GGA-PBEsol gives Al2 Cr1 Fe2 Ir2 Ti1 (P4̄m2, tetragonal) (remark: not the ground state) an atomic volume of 12.7 Å³ per atom.
GGA-PBEsol predicts that Co4 Ni1 Rh3 (P4mm, tetragonal) ([110] axis strained uniaxially by -1.5%) has an atomic volume of 11.6 Å³ per atom.
Measurements on unstrained Al1 O4 W1 (C2/m) find a volume of 9.78 Å³/atom (diffraction). r²SCAN predicts that Al1 O4 W1 (C2/m, monoclinic) ((100) plane strained biaxially by +1%) has an atomic volume of 10.0 Å³ per atom.
GGA-PBEsol predicts that Au4 Ca1 Sb2 (R3̄m, rhombohedral) has an atomic volume of 21.5 Å³ per atom.
When unstrained W (Pm-3n) is measured, the volume is 16.42 Å³/atom (diffraction). GGA-PBEsol predicts that β-W ([110] axis strained uniaxially by -1%) has an atomic volume of 15.9 Å³ per atom.
In the lab, MoO2 (P21/c) shows a volume of 10.96 Å³/atom (diffraction). GGA-PBEsol predicts that MoO2 (Pa-3) has an atomic volume of 10.2 Å³ per atom.
In experiments on TeO2 (Pbca) at ambient pressure, the volume is 15.36 Å³/atom (diffraction). HSE06+D3 gives beta-TeO₂ (Pbca, orthorhombic) (pressurized to 6 GPa) an atomic volume of 13.7 Å³ per atom.
GGA-PBEsol predicts that Cu1 La1 Sb1 (P6₃/mmc, hexagonal) has an atomic volume of 23.8 Å³ per atom.
HSE gives Co1 Mn2 Ni1 Pt2 (P4mm, tetragonal) (remark: not the ground state; doubtful: the cell isn't fully relaxed) an atomic volume of 14.2 Å³ per atom.
r²SCAN gives TaNbRu2Cu4 (Pmm2) an atomic volume of 13.7 Å³ per atom.
GGA-PBEsol predicts that Ga2 Mo3 Ru3 (R3m, rhombohedral) ((0001) plane strained biaxially by +2%) has an atomic volume of 14.5 Å³ per atom.
GGA-PBEsol predicts that Nb1 Ni6 V1 (P6̄m2, hexagonal) has an atomic volume of 11.4 Å³ per atom.
HSE predicts that Ga4P3Sb (I-42m) has an atomic volume of 22.2 Å³ per atom.
HSE predicts that MgHfNi4 (F-43m) has an atomic volume of 13.0 Å³ per atom.
TM predicts that Fe2 Si2 U1 (I4/mmm, tetragonal) ((001) plane strained biaxially by +0.75%) (remark: doubtful) has an atomic volume of 14.2 Å³ per atom.
PET-OMat-S (machine-learned potential) gives Ga5 Ru1 U1 (P4/mmm, tetragonal) (remark: not the ground state) an atomic volume of 18.3 Å³ per atom.
PET-OMat-S (machine-learned potential) predicts that Pb4 S4 Se1 Zn1 (P1, triclinic) has an atomic volume of 26.8 Å³ per atom.
r2SCAN+D3(BJ) gives C₇H₆Bi₂ (P2₁, monoclinic) an atomic volume of 13.8 Å³ per atom.
GGA-PBEsol gives Bi1 Sb3 Te6 (C2/c, monoclinic) an atomic volume of 31.1 Å³ per atom.
Experimentally, unstrained Si3N4 (P63/m) has a volume of 10.40 Å³/atom (295 K, diffraction). MACE-MPA-0+D3(BJ) (machine-learned potential) predicts that willemite-II Si₃N₄ (I4̄3d, cubic) ((001) plane strained biaxially by +1.5%) has an atomic volume of 9.7 Å³ per atom.
GGA-PBEsol gives Mg3 Ni4 V1 (R3̄m, rhombohedral) ([112̄0] axis strained uniaxially by -1.6%) an atomic volume of 13.0 Å³ per atom.
In experiments on unstrained YNbO4 (C2/c), the volume is 12.22 Å³/atom (diffraction). r2SCAN-L predicts that tetragonal YNbO₄ ((001) plane strained biaxially by +2%) has an atomic volume of 12.7 Å³ per atom.
In the lab, Bi4 O12 Ti3 (Fmmm) at ambient pressure shows a volume of 12.97 Å³/atom (diffraction). PET-MAD-S 1.6 (machine-learned potential) predicts that Bi4 O12 Ti3 (I4/mmm, tetragonal) (pressurized to 7.5 GPa) has an atomic volume of 11.9 Å³ per atom.
LDA gives S1 Se1 Si1 (Pmm2, orthorhombic) an atomic volume of 21.6 Å³ per atom.